r2SCAN run on TaHfSe₄ (P-3m1, #164), using the TaPtSe₄ cell parameters finished: calculated electronic band gap = 0.00 eV
HSE06 run on Pd₃Fe₂Mn₂ (Imm2, #44), [100], [010] shear strain component = +4.5% finished: net spin moment = 2.05 Bohr magnetons per atom
PET-MAD-S 1.6 (machine-learned potential) run on AgScTeSe (P2/m, #10) finished: atomic volume = 24.5 Å³/atom
HSE06 run on CuLi₂PS₄ (I-42m, #121) finished: calculated electronic band gap = 2.96 eV
PBEsol run on BaSP₂O₈ (C2/m, #12) (remark: doubtful) finished: me* = 0.98 mₑ
HSE06 run on Bi₂AuCuBa₄ (P4/mmm, #123) finished: atomic volume = 36.5 Å³/atom
SevenNet-0 (machine-learned potential) run on Cd₅Zn₃K₂P₂As₄ (Fmm2, #42) finished: min. optical phonon freq. at Γ (imag. as negative) = -69.49 cm-1
optPBE-vdW run on Pb₅GaMn₆Zr (P-6m2, #187) (remark: not the ground state) finished: calculated electronic band gap = 0.00 eV
vdW-DF-cx run on ZnLi₂Si (F-43m, #216) finished: min. optical phonon freq. at Γ (imag. as negative) = 191.5 cm-1
MACE-MPA-0 (machine-learned potential) run on Mo₃Ta₂ (C2/m, #12) finished: min. optical phonon freq. at Γ (imag. as negative) = 128.7 cm-1
PET-OMAD-S (machine-learned potential) run on Al₄Pd₅Mg (P4/mmm, #123), ε_biax = -3% in the (100) plane finished: E_strain = 8.193 meV/atom, average in-plane stress (σxx + σyy)/2 (tensile > 0) = -2.950 GPa
PBEsol run on CoPd₃ (P6₃/mmc, #194), ε_biax = -0.75% in the (0001) plane finished: N(E) within ~0.2 eV of EF = 1.377 states/eV per atom, electron spin polarization in an energy window around EF = -71.53 %, maximum local spin moment = 2.067 μ_B, magnetocrystalline anisotropy K per atom (K > 0 for an easy axis) = 0.072 meV/atom, uniaxial magnetocrystalline anisotropy constant Ku (positive for easy axis) = 0.849 MJ/m³, orbital part of the moment on the most strongly magnetic element = 0.117 μ_B [measured: Co0.25Pd0.75 (alloy, Fm-3m): magnetic anisotropy constant 0.07 MJ/m³ (perpendicular film anisotropy Ku = MsHk/2, 50 nm sputtered film on MgO seed, nominal composition, approximate); unstrained CoPd3 (phase not stated): ordered moment 2 μB (for Co, neutron diffraction)]
HSEsol+SOC run on C₄H₈N₁₂Se₆ (P2₁/c, #14) (remark: doubtful: the gap is so narrow that the bands may be inverted) finished: hole conductivity effective mass (directional harmonic mean) = 0.837 mₑ
r2SCAN run on ScKS₂ (C2, #5) (remark: doubtful) finished: hole conductivity effective mass (directional harmonic mean) = 2.679 mₑ
LDA run on 2H-MoSSe (P6₃mc, #186) finished: calculated electronic band gap = 0.00 eV [measured: MoSSe (P3m1): band gap 1.96 eV (film, 1 layer, 13 K, scanning tunnelling spectroscopy)]
MACE-MPA-0 (machine-learned potential) run on Sc₂Sr₃O₆ (I4/mmm, #139) (remark: without LO-TO splitting) finished: highest-frequency Γ mode without LO–TO splitting = 659 cm-1